PET-OMat-S (machine-learned potential) run on NiO (R-3m), under uniaxial strain of +1.5% in the [11-20] direction finished: average volume per atom = 9.5 Å³/atom; vs experimental value: unstrained NiO (Fm-3m): volume = 9.11 Å³/atom (diffraction)
DFT (PBEsol) run on In4AlP2Sb3 (R3m) finished: average volume per atom = 30.2 Å³/atom
DFT (LDA) run on cubic TaC finished: average volume per atom = 10.7 Å³/atom; vs experimental value: volume = 11.04 Å³/atom (diffraction)
DFT (LDA) run on CdKSb (P4/nmm), (001)-plane biaxial strain: -3% finished: average volume per atom = 28.5 Å³/atom
DFT (PBE) run on SnZr2HfO8 (Amm2), (010)-plane biaxial strain: +1% finished: average volume per atom = 11.7 Å³/atom
DFT (PBEsol) run on NiPt2Co (Pmmm), (100)-plane biaxial strain: -1.5% finished: average volume per atom = 12.6 Å³/atom
MACE-MPA-0 (machine-learned potential) run on Nb3W2 (Fmmm), (001)-plane biaxial strain: +1% finished: average volume per atom = 17.5 Å³/atom
DFT (LDA) run on ReO3-type TiF3 (remark: doubtful: the cell isn't fully relaxed) finished: average volume per atom = 14.2 Å³/atom; vs experimental value: TiF3 (R-3c): volume = 14.53 Å³/atom (diffraction)
PET-OMAD-S (machine-learned potential) run on AlIn3N4 (Cm), (001)-plane biaxial strain: -1.5% finished: average volume per atom = 13.9 Å³/atom
PET-OMat-S (machine-learned potential) run on NiPtRu3Si5 (P4mm) finished: average volume per atom = 12.8 Å³/atom
PET-OMat-S (machine-learned potential) run on PdFeOSe (Pm) (remark: doubtful) finished: average volume per atom = 16.1 Å³/atom
MACE-MPA-0 (machine-learned potential) run on calcite-type FeBO3 (remark: not the ground state) finished: average volume per atom = 9.3 Å³/atom; vs experimental value: volume = 8.95 Å³/atom (diffraction)
rev-vdW-DF2 run on SnZrHfS6 (P3m1) finished: average volume per atom = 21.8 Å³/atom
SevenNet-0 (machine-learned potential) run on rhombohedral KNbO3 (R3m) finished: average volume per atom = 13.7 Å³/atom; vs experimental value: KNbO3 (P4mm): volume = 12.98 Å³/atom (diffraction)
DFT (LDA) run on wurtzite ZnO (P6_3mc) finished: average volume per atom = 11.3 Å³/atom; vs experimental value: volume = 11.80 Å³/atom (diffraction)
MACE-MPA-0 (machine-learned potential) run on rutile HfO2 finished: average volume per atom = 12.7 Å³/atom; vs experimental value: HfO2 (P21/c): volume = 11.53 Å³/atom (diffraction)
DFT (r2SCAN) run on Ruddlesden-Popper TiSr2O4 (I4/mmm) finished: average volume per atom = 13.7 Å³/atom; vs experimental value: volume = 13.58 Å³/atom (diffraction)
PBE+D3(BJ) run on Ir2ClBr5 (Amm2) finished: average volume per atom = 27.4 Å³/atom
SevenNet-l3i5 (machine-learned potential) run on ZnCdO2 (P3m1), (0001)-plane biaxial strain: -1% finished: average volume per atom = 14.5 Å³/atom
PBE+D3(BJ) run on Ga6TeS2Se3 (P321), (0001)-plane biaxial strain: -2.4% finished: average volume per atom = 23.8 Å³/atom
DFT (PBE) run on SiO2 (C2) finished: average volume per atom = 17.5 Å³/atom; vs experimental value: SiO2 (P3121): volume = 12.56 Å³/atom (diffraction)
PET-OMat-S (machine-learned potential) run on Ni2PdZrSi4 (Pm) finished: average volume per atom = 14.4 Å³/atom
DFT (PBE) run on RuCoNiSi6 (P3m1) finished: average volume per atom = 13.8 Å³/atom
DFT (LDA) run on Al4PAs3 (R3m), (0001)-plane biaxial strain: -3% finished: average volume per atom = 20.8 Å³/atom